Computed values

Within r²SCAN, the neutral Mn_Cu defect in CuMn2Rh9 (P4/mmm, No. 123) (relative to the pure elements, supercell of 48 atoms) is found to have a formation energy of -1.01 eV.

Re substituting for Nb in D022 NbPd3 (I4/mmm) (1 in 9) was studied in SOGGA11, where its substitution energy equals 2.21 eV.

A (101)-oriented surface of Ga2MgTe4 (I-42m, No. 121) (21.4-Å-thick slab) was studied in HSE, where its computed smallest direct gap equals 1.629 eV.

Within HSE12s, Ca2GdLi4Pb4Y (C2/m, No. 12) is found to have a density of states within about 0.4 eV of the Fermi level of 0.340 states/eV per atom, a spin polarisation near the Fermi level of -3.45 % and a largest spin moment on one atom of 7.197 μB.

Within HSE, a (11-20)-oriented surface of AsAu2Ca2Sb (P3m1, No. 156) (9.0-Å-thick slab) (remark: doubtful: it includes the strain energy of another functional's geometry) is found to have a surface energy of 0.54 J/m2.

Ga9Hf2Mg (P4/mmm, No. 123) was studied in GGA-PBEsol, where its density of states within about 0.4 eV of the Fermi level equals 0.382 states/eV per atom.

Within r²SCAN, the C_O defect in Al2OSc6 (Fm-3m, No. 225) (1 out of 4) is found to have a density of states within about 0.4 eV of the Fermi level of 0.921 states/eV per atom.

Te3V (P2_1/m, No. 11) was studied in PBEsol+DMFT, where its computed band gap equals 0.00 eV.

A (001)-oriented surface of CdPb2S3 (Cmcm, No. 63) (8.7-Å-thick slab) was studied in HSE12 (remark: doubtful: it includes the strain energy of another functional's geometry), where its surface energy equals 0.20 J/m2.

Within HSE, a (100)-oriented surface of FeSi2Zr2 (P4/mbm, No. 127) (12.3-Å-thick slab) is found to have a density of states within about 0.2 eV of the Fermi level of 0.364 states/eV per atom.

A (100)-oriented surface of Cu4HfZn4 (I4/mmm, No. 139) (4.2-Å-thick slab) was studied in GGA-PBEsol (remark: doubtful), where its density of states within about 0.2 eV of the Fermi level equals 0.415 states/eV per atom.

Within SCAN+rVV10, a (010)-oriented surface of Ag2RaS4Sn (I222, No. 23) (3.6-Å-thick slab) is found to have an ionization energy of 5.97 eV.

Within HISS, a (101)-oriented surface of InRu4Sc5 (P4/mmm, No. 123) (6.3-Å-thick slab) is found to have a computed band gap of 0.00 eV.

Within PET-OMAD-S (machine-learned potential), V5W3Sn (Imm2) is found to have a volume of 14.7 Å³/atom.

Within MACE-MPA-0 (machine-learned potential), the neutral V_Co defect in Co2Rh (Fd-3m, No. 227) (Co-rich limit, 24-atom supercell) is found to have a formation energy of 0.82 eV.

The Pd_Ge defect in wurtzite-derived GeMgN2 (1 out of 8) was studied in GGA-PBEsol, where its computed widest gap near the Fermi level equals 1.040 eV and its computed gap between filled and empty levels equals 0.246 eV. As measured, GeMgN2 (Pna21) has a band gap of 4.28 eV (film, optical transmittance).